First-principles data

* BaMnO3 (P63mc): LAK lattice parameter a 5.774 Å, unit-cell parameter c 4.864 Å; vs measured: a = 5.7, c = 4.816 Å (powder X-ray diffraction)
* CrB-type YSi: B3LYP atomic volume 22.1 Å3/atom
* Na$_2$MnGe$_2$Se$_6$ (I4/mcm), at the r2SCAN+rVV10 geometry: LC-ωPBE theoretical min. direct gap 7.15 eV
* rocksalt CaSe (Fm-3m): r2SCAN+D3 (remark: of the electrons alone, at long wavelengths) refractive index 2.26, birefringence 0.000; vs measured: refractive index = 2.274 (B1, at 589 nm)
* fluorite TbO$_2$ (Fm-3m), valence configuration includes 4f: LDA theoretical min. direct gap 0.77 eV; vs measured: optical gap = 2.0 eV (for charge transfer from O 2p to Tb 4f, at an unstated temperature, by diffuse reflectance)
* cubic perovskite SrTiO$_3$: r²SCAN C$_{33}$ 353 GPa, C$_{44}$ 122 GPa, C$_{66}$ 122 GPa; vs measured: C44 = 120.8 GPa (cubic perovskite, single crystal, 295 K, resonant ultrasound spectroscopy)
* beta-Ge3N4 (P63/m): HSE06 theoretical min. direct gap 3.78 eV
* double perovskite Cs$_2$NaFeCl$_6$: MS2 Fe spin magnetic moment m$_s$ 4.00 Bohr magnetons; vs measured: ordered moment = 3.4 μB (for Fe, 1.5 K, neutron powder diffraction)
* B2 RuAl: MS2 C$_{33}$ 346 GPa, C$_{44}$ 135 GPa, C$_{66}$ 135 GPa
* rocksalt HfN (Fm-3m): r²SCAN longitudinal wave velocity v$_l$ 6.04 km/s, v$_T$ 3.45 km/s, characteristic Debye temperature Θ 499 K; vs measured: Debye temperature = 291 K (NaCl type, 298 K, diffraction, X-ray Debye-Waller factors)
* CsBiGeS$_4$ (P2$_1$/c): GGA-PBEsol enthalpy of formation -0.68 eV/atom
* TbMnO$_3$ (Pnma): HSEsol lattice parameter a 5.823 Å, unit cell dimension b 7.269 Å, unit-cell parameter c 5.231 Å; vs measured: a = 5.302, b = 5.856, c = 7.4 Å (orthorhombic distorted perovskite, 300 K, Pbnm setting, powder neutron diffraction, on the paper's own axes)